Computed values

We ran GGA-PBEsol on a neutral vacant Ti site (VTi) (site 1 of 3) in Ba2SrTi3O9 [P4mm] (30-site supercell) and found that its mean outward shift of the defect site's first shell of neighbours is 0.101 Å and its largest shift of a host atom is 0.143 Å. When In2NAs [P3m1] is calculated with PBE+D4 (remark: doubtful: it includes the strain energy of another functional's geometry), the formation energy is 0.2 eV/atom. We ran GGA-PBEsol on NbW2Si6 [C222] and found that its density of states within about 0.4 eV of the Fermi level is 0.240 states/eV per atom. We ran GGA-PBE on substitutional C on the N site (CN) in TaMoN [P4/nmm] (substituted fraction x = 1/8) and found that its density of states within about 0.4 eV of the Fermi level is 0.287 states/eV per atom. We ran GGA-PBEsol on LiAgTa2O6 [R32] and found that its shear modulus (Hill average) is 72.50 GPa, its Young's modulus (Hill average) is 189.8 GPa, its highest zone-centre vibration of the computed cell is 903.0 cm⁻¹, its Poisson's ratio (Hill average) is 0.309, its longitudinal speed of sound in a polycrystal is 5.603 km/s and its transverse speed of sound in a polycrystal is 2.947 km/s. We ran GGA-PBEsol on the (11-20) surface of TiSnSe [P3m1] (8.4 Å film) and found that its mean distance to the nearest neighbour is 2.564 Å, its distance between the film's outermost nuclei is 7.890 Å and its shortest distance between two atoms is 2.407 Å. When a thin film exposing the (10-10) face of tantalum nitride (TaN) (ca. 8 Å thick, outermost tantalum exchanged for niobium) is calculated with GGA-PBEsol, the density of states within about 0.2 eV of the Fermi level is 0.416 states/eV per atom. We ran LDA on the (11-20) surface of NaCrSSe [R3m] (3.7 Å film) and found that its largest spin moment on one atom is 2.913 μB. We ran PBE0@PBE on ordered ZnS0.5Te0.5 (11-20) [R3m] (film 4.0 angstroms in thickness) and found that its electron affinity is 2.4 eV. We ran HSE on substitutional Bi on the Se site (BiSe) (site 4 of 5) in a sheet of Sn3SSe5 (substituted fraction x = 1/15) and found that its calculated gap between filled and empty levels is 0.165 eV and its largest spin moment on one atom is 0.243 μB. When MnFe2Co2 [Immm] is calculated with PET-OMat-S (machine-learned potential) (remark: without LO-TO splitting), the highest zone-center phonon is 250 cm-1. We ran r2SCAN+D3(BJ) on Sc2Ta2GaAs [F222] and found that its density of states within about 0.4 eV of the Fermi level is 0.385 states/eV per atom. We ran GGA-PBEsol on chalcopyrite copper aluminum disulfide (110) (film 3.8 angstroms in thickness) and found that its electron affinity is 3.1 eV. We ran GGA-PBEsol on CuPt-ordered In0.5Ga0.5Sb [R3m] and found that its volume is 31 Å³/atom. We ran GGA-PBE on TiPdAlAs (100) [Pmn21] (film 5.4 angstroms in thickness) and found that its mean distance to the nearest neighbour is 2.463 Å, its distance between the film's outermost nuclei is 4.410 Å and its shortest distance between two atoms is 2.404 Å. When Ga substituting for Zn in VZn3 [Pm-3m] (1 in 24) is calculated with PET-OMAD-S (machine-learned potential), the substitution energy is -0.6 eV. We ran HSE on Ge4Bi3SbSe10 [Pm] and found that its calculated band gap is 0.5 eV. Experimentally, WP (Pnma) has a volume of 14.39 Å³/atom (diffraction). When tungsten phosphide (WP) [P63mc] is calculated with GGA-PBEsol, the volume is 16 Å³/atom. When neutral interstitial Si (Si_{i}) in TaSiC2 [P63mc] (32-atom supercell, elemental reference states) is calculated with PET-OMAD-S (machine-learned potential), the formation energy is 1.7 eV. We ran r2SCAN+D3(BJ) on ordered Sc0.75Al0.25N [C2/m] and found that its calculated widest gap near the Fermi level is 0.728 eV and its calculated gap between filled and empty levels is 0.728 eV. When a two-dimensional crystal of HfPt2Se6 [C2/m] (1L) is calculated with HSE06@PBE, the calculated smallest direct gap is 1.601 eV. When Ga4NAs2Sb [Pmm2] is calculated with r²SCAN, the lattice constant a is 3.887 Å, the lattice constant b is 7.886 Å and the lattice constant c is 5.391 Å. We ran GGA-PBEsol on WMoIrCu5 [Amm2] and found that its formation energy is 0.2 eV/atom. When ordered PbS0.75Se0.25 (10-10) [R-3m] (film 4.9 angstroms in thickness) is calculated with GGA-PBE, the surface energy is 0.2 J/m2.